Computed values

PET-OMat-S (machine-learned potential) gives SnGeSi4 (Imm2, orthorhombic) (remark: without LO-TO splitting) a highest-frequency Γ mode without LO–TO splitting of 451 cm-1.
PBE+D3 gives a sheet of GaS (remark: without LO-TO splitting) a highest-frequency Γ mode without LO–TO splitting of 363 cm-1.
EAM (force field) predicts that W3Ag (P2/m, monoclinic) (remark: without LO-TO splitting) has a highest-frequency Γ mode without LO–TO splitting of 220 cm-1.
DFT-PBE gives a 2D sheet of InS (using the InSe cell parameters) (remark: without LO-TO splitting) a highest-frequency Γ mode without LO–TO splitting of 251 cm-1.
PET-OMat-S (machine-learned potential) gives CoPt3Ni2Cu6 (Pmm2, orthorhombic) (remark: without LO-TO splitting) a highest-frequency Γ mode without LO–TO splitting of 255 cm-1.
MACE-MPA-0 (machine-learned potential) predicts that Fe9NiPd2 (P4/mmm) (remark: without LO-TO splitting) has a highest-frequency Γ mode without LO–TO splitting of 252 cm-1.
PET-OMAD-S+D3(BJ) (machine-learned potential) gives WMoS2Se2 (Pm, monoclinic) (remark: without LO-TO splitting) a highest-frequency Γ mode without LO–TO splitting of 439 cm-1.
MACE-MPA-0 (machine-learned potential) gives TaNbIr2 (P4/mmm, tetragonal) (biaxial ε∥ = -1.6%, (001) plane) (remark: without LO-TO splitting) a highest-frequency Γ mode without LO–TO splitting of 200 cm-1.
DFT (LDA) gives Ge5SiN8 (I-4, tetragonal) (remark: without LO-TO splitting) a highest-frequency Γ mode without LO–TO splitting of 882 cm-1.
DFT-PBE gives InAlN2 (P3m1, trigonal) (remark: without LO-TO splitting) a highest-frequency Γ mode without LO–TO splitting of 691 cm-1.
DFT-PBE predicts that ScCu2GaO4 (P-3m1, trigonal) (remark: without LO-TO splitting) has a highest-frequency Γ mode without LO–TO splitting of 713 cm-1.
PET-MAD-S 1.6 (machine-learned potential) gives SnO2 (P42/mnm, tetragonal) (using the PbO2 cell parameters) (remark: without LO-TO splitting) a highest-frequency Γ mode without LO–TO splitting of 585 cm-1. In experiments on unstrained SnO2 (rutile, P42/mnm), the highest zone-centre phonon is 777 cm⁻¹ (single crystal, B2g mode).
TPSS predicts that B2 ScRu (Pm-3m) (at 4 GPa) (remark: without LO-TO splitting) has a highest-frequency Γ mode without LO–TO splitting of 234 cm-1.
BLYP predicts that AuSb2 (Fm-3m, cubic) (remark: without LO-TO splitting) has a highest-frequency Γ mode without LO–TO splitting of 81 cm-1.
MACE-MPA-0 (machine-learned potential) gives AgSbSeTe (P3m1, trigonal) (biaxial ε∥ = -1%, (0001) plane) (remark: without LO-TO splitting) a highest-frequency Γ mode without LO–TO splitting of 141 cm-1.
DFT-PBEsol gives wolframite NiWO4 (ε_[100] = +3%, uniaxial) (remark: not the ground state; without LO-TO splitting) a highest-frequency Γ mode without LO–TO splitting of 819 cm-1. Experiment gives unstrained NiWO4 (P2/c) a highest zone-centre phonon of 887 cm⁻¹ (powder, Raman scattering).
DFT-PBE gives TaTiCSi (R3m, rhombohedral) (remark: without LO-TO splitting) a highest-frequency Γ mode without LO–TO splitting of 656 cm-1.
DFT-PBE gives cubic KNbO3 (biaxial ε∥ = +1%, (001) plane) (remark: without LO-TO splitting) a highest-frequency Γ mode without LO–TO splitting of 466 cm-1. Experimentally, unstrained KNbO3 (cubic, Pm-3m) has a highest zone-centre phonon of 826 cm⁻¹ (710 K, LO3 mode, IR reflectance).
DFT-PBEsol predicts that In4PAs2Sb (Pm) (remark: without LO-TO splitting) has a highest-frequency Γ mode without LO–TO splitting of 293 cm-1.
PET-OMat-S+D3(BJ) (machine-learned potential) gives quartz (SiO2) (P3121, trigonal) (biaxial ε∥ = +1%, (0001) plane) (remark: without LO-TO splitting) a highest-frequency Γ mode without LO–TO splitting of 1129 cm-1. Measurements on unstrained SiO2 (P3221) find a highest zone-centre phonon of 1157 cm⁻¹ (1.5 K, infrared reflectivity fit).
PBE+D3(BJ) predicts that 1T-HfSe2 (biaxial ε∥ = -0.8%, (0001) plane) (remark: without LO-TO splitting) has a highest-frequency Γ mode without LO–TO splitting of 223 cm-1.
DFT-PBE predicts that NbN (Fm-3m) (remark: without LO-TO splitting) has a highest-frequency Γ mode without LO–TO splitting of 368 cm-1.
DFT-PBEsol gives rock-salt ZrN (Fm-3m, cubic) (remark: without LO-TO splitting) a highest-frequency Γ mode without LO–TO splitting of 501 cm-1.
DFT (r2SCAN) predicts that Si2CGe (P-4m2, tetragonal) (remark: without LO-TO splitting) has a highest-frequency Γ mode without LO–TO splitting of 620 cm-1.
DFT-PBEsol gives B2 VRu (remark: without LO-TO splitting) a highest-frequency Γ mode without LO–TO splitting of 92 cm-1.
PET-OMat-S (machine-learned potential) gives Y2Pt8GaAl (Cmmm, orthorhombic) (remark: without LO-TO splitting) a highest-frequency Γ mode without LO–TO splitting of 340 cm-1.
MACE-MPA-0 (machine-learned potential) predicts that Pb6HgZnSe8 (P2/m, monoclinic) (remark: without LO-TO splitting) has a highest-frequency Γ mode without LO–TO splitting of 298 cm-1.
DFT-PBE predicts that BaSrO2 (R-3m, rhombohedral) (biaxial ε∥ = -4.5%, (0001) plane) (remark: without LO-TO splitting) has a highest-frequency Γ mode without LO–TO splitting of 428 cm-1.
MACE-MPA-0 (machine-learned potential) predicts that Ni4TiPbO8 (F-43m, cubic) (using the Ni4TiGeO8 cell parameters) (remark: without LO-TO splitting) has a highest-frequency Γ mode without LO–TO splitting of 744 cm-1.
DFT (LDA) predicts that MgInGe (F-43m, cubic) (remark: without LO-TO splitting) has a highest-frequency Γ mode without LO–TO splitting of 181 cm-1.
PET-OMat-S (machine-learned potential) gives Sn2WCrS8 (Pmm2, orthorhombic) (remark: without LO-TO splitting) a highest-frequency Γ mode without LO–TO splitting of 476 cm-1.
DFT (LDA) predicts that Cs3As (Fm-3m) (at 2 GPa) (remark: without LO-TO splitting) has a highest-frequency Γ mode without LO–TO splitting of 106 cm-1.